DFT results

hexagonal Laves phase ScFe₂, -2% (10-10) biaxial strain
functional: LDA
theoretical band gap: 0.0 eV

Hg2SeTe (P-4m2), -3% uniaxial strain along [001]
functional: GGA-PBE
lowest optical phonon at the zone centre (negative if imaginary): 18.26 cm⁻¹

rhombohedral ScInO₃ (R32)
functional: mBJ
hole mass (harmonic mean over directions): 1.633 m_e

monoclinic ordered Cd₀.₇₅Zn₀.₂₅S (Pm), -0.5% (001) biaxial strain
functional: Stillinger-Weber (force field)
energy relative to the unstrained cell: 0.509 meV/atom
mean in-plane stress, positive in tension: -0.696 GPa

SbVSe4 (P-6m2), spins alternating (0001) planes
functional: LDA
density of states within about 0.4 eV of the Fermi level: 0.578 states/eV per atom
largest spin moment on one atom: 0.958 μB
energy relative to the ferromagnetic start: 5.30 meV per V atom

3R-LaCuO₂
functional: PBE+D3
volume: 18 Å³/atom
experiment: volume = 18.10 Å³/atom (diffraction)

cubic MnCoAgSn (F-43m), -1.6% uniaxial deformation along [111]
functional: GGA-PBEsol
net magnetic moment: 1.0 μB/atom

tetragonal Ti₃Pt₃Ge₂Si (I-4m2), +1.5% (001) biaxial strain
functional: PET-OMAD-S (machine-learned potential)
energy relative to the unstrained cell: 4.419 meV/atom
mean in-plane stress, positive in tension: 2.800 GPa

orthorhombic ordered Sn₀.₅Ge₀.₅O₂ (Cmmm)
functional: GGA-PBEsol
volume: 11 Å³/atom

cubic BaTiO3 (Pm-3m), -3% biaxial strain in the (111) plane, other dimensions held
functional: rigid-ion Morse (force field)
energy relative to the unstrained cell: 32.48 meV/atom
mean in-plane stress, positive in tension: -14.56 GPa

monoclinic HfO2 (P21/c)
functional: GGA-PBE
volume: 12 Å³/atom
experiment: volume = 11.53 Å³/atom (diffraction)

orthorhombic PdZnAl₆ (Pmmm), -3% uniaxial deformation along [100]
functional: GGA-PBEsol
density of states within about 0.2 eV of the Fermi level: 0.324 states/eV per atom
energy relative to the unstrained cell: 3.533 meV/atom
uniaxial stress, positive in tension: -3.344 GPa

orthorhombic ordered Ga₀.₄Al₀.₆Sb (Imm2), -1.5% (100) biaxial strain
functional: HSE06@PBE
theoretical smallest direct gap: 1.441 eV

cubic La₃Zn (Pm-3m)
functional: SevenNet-l3i5 (machine-learned potential)
volume: 31 Å³/atom

VNbO4 (Cmmm), +3.6% biaxial strain in the (001) plane, other dimensions held
functional: GGA-PBEsol
net magnetic moment: 0.3 μB/atom

trigonal lanthanum silver oxysulfide (LaAgOS) (P3m1), -0.8% (0001) biaxial strain
functional: GGA-PBEsol
theoretical band gap: 0.0 eV